DFT results

hexagonal gallium monosulfide / PBE+D3 / longitudinal acoustic velocity (vL): 4.01 km/s / speed of sound (shear): 2.34 km/s / TD: 255 K [measured: Debye temperature = 215 K (hexagonal)]
HfRh3 in Pm-3m / revPBE+D3 / longitudinal acoustic velocity (vL): 5.54 km/s / speed of sound (shear): 3.12 km/s / TD: 417 K [measured: Debye temperature = 400 K (calorimetric, annealed 3 h at 1700 C)]
Yb (ytterbium) in Fm-3m / LAK / longitudinal acoustic velocity (vL): 2.15 km/s / speed of sound (shear): 1.14 km/s / TD: 98.6 K [measured: Yb (fcc, Fm-3m): longitudinal speed of sound = 1820 m/s; Yb (phase not stated): Debye temperature = 120 K (low-temperature limit, approximate)]
niobium iron antimonide half-Heusler / PBE+D3 / longitudinal acoustic velocity (vL): 5.83 km/s / speed of sound (shear): 3.17 km/s / TD: 407 K [measured: Debye temperature = 375 K (polycrystal, calorimetric, C/T vs T² fit below 11 K)]
chalcopyrite ZnSnAs2 in I-42d / AM05 / longitudinal acoustic velocity (vL): 4.31 km/s / speed of sound (shear): 2.45 km/s / TD: 274 K [measured: transverse speed of sound = 2.49 km/s, Debye temperature = 271 K (chalcopyrite)]
LaTe3 in Cmcm / vdW-DF-cx / longitudinal acoustic velocity (vL): 3.33 km/s / speed of sound (shear): 1.89 km/s / TD: 190 K [measured: Debye temperature = 180.4 K (single crystal, calorimetric, relaxation calorimetry)]
B2 caesium chloride / BEEF-vdW / longitudinal acoustic velocity (vL): 2.46 km/s / speed of sound (shear): 1.37 km/s / TD: 128 K [measured: longitudinal speed of sound = 2.809 km/s (CsCl type, 298 K, Hill average from single-crystal constants, ultrasonic pulse), transverse speed of sound = 1.585 km/s (CsCl structure, polycrystal, derived from elastic constants and density, VRH average), Debye temperature = 175 K]
rhombohedral bismuth(III) telluride in R-3m / revPBE+D3 / longitudinal acoustic velocity (vL): 3.07 km/s / speed of sound (shear): 1.79 km/s / TD: 173 K [measured: longitudinal speed of sound = 2600 m/s (bulk reference value), transverse speed of sound = 1.55 km/s (polycrystal, 300 K, resonant ultrasound), Debye temperature = 165 K (from elastic constants, ultrasound)]